DFT results

a monoclinic HfCoNiSi₂(010) slab in C2/m, no. 12 (5.5 Å thick layer) was studied in DFT-PBEsol, where its surface energy equals 2.65 J/m2.
Within PW91, the (110) surface of γ-CuBr in F-43m (15.8 Å film) (remark: doubtful: the cells may differ in a second way, such as a distortion that only some of them made, so their differences needn't come from the stated change) is found to have an electron affinity of 4.18 eV.
Within DFT (LDA), a sheet of Janus SnSSe (5L) (remark: doubtful: the gap is so narrow that the bands may be inverted) is found to have a hole mass (harmonic mean over directions) of 0.390 m_e.
A neutral H interstitial in In2Ga2PAs3 in R3m (32-atom cell, from the pure elements) was studied in PET-OMat-S (machine-learned potential), where its formation energy equals 0.95 eV.
Within PET-OMat-S (machine-learned potential), triclinic Pt₃Te₂Se₂S₂ in P1, no. 1 is found to have a formation energy of -0.36 eV/atom.
Au substituting for Ag in Ag in Fm-3m (1 in 27) was studied in PW91 (remark: doubtful), where its density of states within about 0.4 eV of the Fermi level equals 0.268 states/eV per atom.
Within DFT-PBE, monoclinic NiFe in C2/m, no. 12 is found to have a magnetic moment of 1.61 μB/atom. Experiment gives NiFe (alloy, Fm-3m) a saturation moment per atom of 1.64 μB (magnetic induction).
Within DFT-PBE, orthorhombic InGaN₂ in Pmn2₁, no. 31 is found to have a lattice constant a of 3.387 Å, a lattice constant b of 5.945 Å, a lattice constant c of 5.479 Å, a density of 6.398 g/cm³, a mean distance to the nearest neighbour of 2.013 Å and a shortest distance between two atoms of 1.949 Å.